First-principles data

formula, symmetry, measured, method, remark, ω_max(Γ) [1/cm]
barium oxide, No. 216, BaO (Fm-3m): highest zone-centre phonon = 146 cm⁻¹ (infrared TO mode), r²SCAN+D3(BJ)-ATM, without LO-TO splitting, 268
LaIn2AuO6, P-1, -, GGA-PBEsol, without LO-TO splitting, 604
Ba2S5Zn3, No. 65, -, GGA-PBEsol, without LO-TO splitting, 337
Ba2PbS4Sr, No. 10, -, r²SCAN, without LO-TO splitting, 237